First-principles data

formula, symmetry, case, experiment, theory, calculated Eg^dir [eV]
TiO2, #136, at the lattice parameters of SnO2, "unstrained TiO2 (rutile, P42/mnm): smallest direct gap 3.2 eV", GW (G0W0@PBE), 2.655
Sb2S3, -, "two-dimensional (2D) nanosheet, in-plane εxx = εyy = -0.5%", -, PBEsol+D3, 1.003
β-Si3N4, #176, "(0001) biaxial strain, ε = -2.4%", "unstrained Si3N4 (cubic spinel, Fd-3m): band gap 4.8 eV (powder, soft X-ray absorption and emission spectroscopy)", GGA-PBEsol, 4.077
ordered Li2HgSi0.5Ge0.5O4, #6, -, -, HSE06@PBE, 3.434